DFT results

GdCoPbSi2 (Ama2)
functional: r2SCAN
remark: doubtful: it includes the strain energy of another functional's geometry
relative energy vs. I4mm ordering: -40.14 meV atom⁻¹

Ta3Fe5 (R32)
functional: MACE-MPA-0 (machine-learned potential)
formation energy from the elements: -0.03 eV atom⁻¹

Sr2In2Bi (Cmmm)
functional: PBEsol
lowest zone-center optical phonon frequency (negative if imaginary): 39.10 cm-1

manganese disulphide (MnS2) (P-3m1), +2.4% (0001) biaxial strain
functional: MVS
calculated bandgap energy: 0.00 eV
lab value: unstrained MnS2 (Pa-3): band gap 2.0 eV (approximate value quoted from Zhou et al.)

Li5PS4Cl2 (Amm2), ε_[010] = -3%, uniaxial
functional: PBEsol
maximum distance from P to its first-shell neighbors: 2.055 Å
⟨ε⊥⟩: 0.903 %

TiV6Mn2 (C2/m)
functional: r2SCAN
a: 9.482 Å
lattice parameter b: 2.914 Å
unit-cell parameter c: 8.948 Å
mass density: 6.658 g cm⁻³
mean NN distance: 2.477 Å
angle β between the conventional lattice vectors a and c: 110.8 degrees

W3MoSe4Te4 (Cm), +2% uniaxial strain along [100], other dimensions held
functional: r²SCAN+D3(BJ)
mean NN distance: 2.594 Å
minimum distance from Mo to its nearest neighbors: 2.539 Å
maximum distance from Mo to its first-shell neighbors: 2.719 Å

PtGe2O4 (P21/c)
functional: rev-vdW-DF2
formation energy from the elements: -1.10 eV atom⁻¹

sulfuric anhydride (SO3) (P21/c)
functional: v2-sregTM
calculated direct band gap: 5.804 eV

C8H7SbTe2 (P21), -1.5% biaxial strain in the (001) plane
functional: rVV10
strain energy: 0.796 meV atom⁻¹
⟨σ∥⟩ (tension positive): -0.616 GPa

RhSn4 (P3121), -1% (11-20) biaxial strain
functional: r2SCAN
cell volume per atom: 23.1 A^3/atom

LuAgO2 (P63/mmc)
functional: r2SCAN
bulk modulus B: 124 GPa

CoPd2 (Immm), +1.5% biaxial strain in the (001) plane
functional: PBEsol
element-resolved orbital moment for the most magnetic element: 0.104 μ_B
strain energy: 6.075 meV atom⁻¹
⟨σ∥⟩ (tension positive): 4.812 GPa

LaAgIn5 (P4/mmm), -2.25% (001) biaxial strain, out-of-plane dimension fixed
functional: PBEsol
strain energy: 10.71 meV atom⁻¹
⟨σ∥⟩ (tension positive): -3.248 GPa

Mo6MnFeAl4C4 (Cm), ε_[010] = +0.8%, uniaxial
functional: HSE06
electronic DOS in a window of about ±0.4 eV centered on the Fermi energy: 0.320 states/eV per atom
spin polarization P close to the Fermi level: -10.36 %
largest local magnetic moment (spin contribution): 2.584 μ_B

Bi5As4Te (Immm), at 1 GPa
functional: mBEEF
electronic DOS in a window of about ±0.2 eV centered on the Fermi energy: 0.356 states/eV per atom